Calculated properties

Compound	Space group	Case	Functional	Remark	Result	lab value
CoPd2PtNi4	P4/mmm	-	SevenNet-l3i5 (machine-learned potential)	without LO-TO splitting	highest phonon wavenumber at q = 0 (without LO–TO splitting) 230 cm-1	-
CH3GeNO	Pnma	at 2 GPa	TASK	-	effective mass of electrons 1.61 mₑ	-
CsInMo2O8	P-3m1	-	DFT (r2SCAN)	-	formation energy -2.19 eV per atom	-
YSc3Pd8Cu4	Immm	under uniaxial strain of -0.75% in the [001] direction	DFT (r2SCAN)	-	calculated energy band gap 0.00 eV	-
Ni2CuSn	P4/mmm	-	DFT (PBEsol)	-	formation energy -0.15 eV per atom	-
BaSbTe2F	P4/mmm	-	DFT (PBEsol)	-	DOS within ~0.2 eV of EF 0.029 states/eV per atom; Hill shear modulus 23.64 GPa; aggregate Young's modulus Y (VRH) 61.05 GPa; single-crystal elastic constant C11 111.9 GPa; single-crystal elastic constant C12 18.67 GPa; single-crystal elastic constant C13 16.33 GPa	-
2H-germanium carbide	-	-	PET-MAD-S 1.6 (machine-learned potential)	-	relative energy E_rel (reference: R3m structure) 12.94 meV per atom	-
Tl2LiAlH6	Fm-3m	-	SevenNet-l3i5 (machine-learned potential)	without LO-TO splitting	highest phonon wavenumber at q = 0 (without LO–TO splitting) 1526 cm-1	-
SrPbV2O8	P-3	-	DFT (r2SCAN)	-	formation energy -2.34 eV per atom	-
lead hafnate	I4/mcm	-	r²SCANh	-	calculated Eg (direct) 3.416 eV	PbHfO3 (perovskite, Pbam): band gap 3.4 eV (optical measurement)
V7Ru	I4/mmm	-	LDA (VWN)	-	DOS within ~0.2 eV of EF 1.110 states/eV per atom	-
MnFe14Si	Cmmm	+2.25% uniaxial strain along [100]	DFT (PBEsol)	-	cell length a 5.685 Å; b 7.795 Å; lattice parameter c 7.815 Å; D_calc 8.293 g/cm^3; ⟨dNN⟩ 2.406 Å; shortest Si–neighbor distance in the first coordination shell 2.412 Å	-
RaNiCl6	R-3m	-	DFT (r2SCAN)	-	single-crystal elastic constant C33 73.81 GPa; single-crystal elastic constant C44 10.02 GPa; ν (Hill average) 0.318; longitudinal wave velocity of the polycrystalline aggregate 3.191 km s⁻¹; polycrystalline shear wave velocity 1.649 km s⁻¹; Debye temperature (elastic) 187.7 K	-
BaLaAlS4	P21/m	-	PET-MAD-S 1.6 (machine-learned potential)	-	formation energy -2.15 eV per atom	-
AlAsSiS	P3m1	-1% (0001) biaxial strain	HSE06+BSE	-	median photon energy of the optical transitions 4.851 eV	-
Hf2Zr2CrN5	Immm	spins antiparallel between neighbouring (001) planes	DFT (r2SCAN)	-	calculated energy band gap 0.00 eV	-
Fr3RbNa2BiAs	P3m1	-	PET-MAD-S 1.6 (machine-learned potential)	-	mean atomic volume 45.8 Å³ per atom	-
La2SbTe	Cmme	-	hybrid DFT (HSE06)	-	mean atomic volume 34.3 Å³ per atom	-
URuB4	Cmmm	under uniaxial strain of +3% in the [001] direction	MS-B86bl	-	mean atomic volume 10.1 Å³ per atom	-
AlBN2	P-4m2	-1.5% (110) biaxial strain	DFT (PBEsol)	-	strain energy per atom 5.756 meV per atom; average in-plane stress (tensile positive) -7.630 GPa	-
MnFe3Co3	Fmm2	under uniaxial strain of +1.2% in the [010] direction	hybrid DFT (HSE06)	-	calculated energy band gap 0.00 eV	-
AgAuSn	F-43m	-	SevenNet-0 (machine-learned potential)	-	mean atomic volume 23.4 Å³ per atom	-
GeSiCSn	I212121	[010] axis strained by +2%, remaining dimensions unchanged	hybrid DFT (HSE06)	-	effective mass of electrons 0.36 mₑ	-
YbNi2As2	I4/mmm	-1% (100) biaxial strain	SevenNet-0 (machine-learned potential)	-	strain energy per atom 1.402 meV per atom; average in-plane stress (tensile positive) -1.412 GPa	-
SrCu2S2	I4/mmm	-	DFT (PBEsol)	-	K0 81 GPa	-
MgHg4Zn3Se8	P3m1	-	PET-MAD-S 1.6 (machine-learned potential)	-	K0 51 GPa	-
D88 Mn5Ge3	-	+1.2% (0001) biaxial strain	DFT (PBEsol)	-	mean atomic volume 13.3 Å³ per atom	-
Sc5SiSe4S	C2/m	-2% (001) biaxial strain	DFT (r2SCAN)	-	DOS within ~0.4 eV of EF 0.228 states/eV per atom; strain energy per atom 10.05 meV per atom; average in-plane stress (tensile positive) -3.759 GPa	-
HfWCSi	R3m	-	MACE-MPA-0 (machine-learned potential)	-	formation energy -0.35 eV per atom	-
C2N2O6S2	C2/c	under an applied pressure of 6 GPa	HSE06+D3(BJ)	-	calculated Eg (direct) 5.291 eV	-
Li4Hf2Se5S	Pm	-	HSEsol	-	threshold energy for strong absorption (10 per micrometer) 2.849 eV; reflectance at 589 nm 25.92 %; RI at 589 nm 3.072; optical constant k at λ = 589 nm 0.078; RI at 193 nm 2.403; optical constant k at λ = 193 nm 1.733	-
strontium metaborate	Cccm	-	DFT (PBEsol)	-	mean atomic volume 10.7 Å³ per atom	SrB2O4 (Pbcn): volume 12.26 Å³/atom (293 K, diffraction)